Simulation summary

ordered Al0.25Ga0.75N (Amm2), cell parameters taken from AlIn3N4 by r2SCAN => calculated smallest direct gap 1.148 eV; vs experimental value: Al0.25Ga0.75N (alloy, P63mc): band gap 3.95 eV (film, 106 nm, 300 K, spectroscopic ellipsometry)
C6Cl2N2S4 (P2_1/c), pressurized to 4 GPa by PBEsol+D3(BJ) => calculated smallest direct gap 0.698 eV
C51H33Cl3O4S4 (P1), pressurized to 2 GPa by LDA => calculated smallest direct gap 2.429 eV
bismuth oxyselenide (Bi2O2Se) (I4/mmm), +1.5% axial strain along [100] at fixed cross-section by LAK => calculated smallest direct gap 1.532 eV
Ca2HgO2Br2 (C2/m) by DD-RSH-CAM => calculated smallest direct gap 5.573 eV
ordered Y3Sc0.5In0.5N4 (P2/m) by r2SCAN => calculated smallest direct gap 0.906 eV
SiGe4C3 (I-42m), +4.5% (100) biaxial strain by HSEsol => calculated smallest direct gap 0.775 eV
zinc-blende cadmium selenide (F-43m), +0.8% (110) biaxial strain by mBEEF => calculated smallest direct gap 1.158 eV; vs experimental value: unstrained CdSe (zincblende, F-43m): band gap 1.7 eV (300 K)
indium tellurate (In2TeO6) (Cmce), cell parameters taken from Bi2TeO6 by HSE06 => calculated smallest direct gap 0.594 eV
CaNb2S6 (C2/m), uniaxial strain ε = -2% along [100] by N12-SX => calculated smallest direct gap 1.953 eV
Mg2ZnAs2 (Ibam), +3% axial strain along [001] at fixed cross-section by revPBE0 (remark: doubtful: the run may have ended in a false, metastable or unconverged electronic or spin state) => calculated smallest direct gap 0.205 eV
ordered Pb3Mg2Se2Te0.5S2.5 (Pm) by PBEsol => calculated smallest direct gap 0.333 eV
Cd2GeSiN4 (I-42m), +3% biaxial strain in the (001) plane, other dimensions held by vdW-DF-cx => calculated smallest direct gap 0.368 eV
In2Al4As5Bi (P3m1), -2.25% (0001) biaxial strain by r²SCANh => calculated smallest direct gap 0.649 eV
monoclinic gallium(III) sulfide by TASK => calculated smallest direct gap 3.227 eV; vs experimental value: band gap 2.8 eV
CaBi2ZrO6 (R3), pressurized to 8 GPa by TASK => calculated smallest direct gap 4.527 eV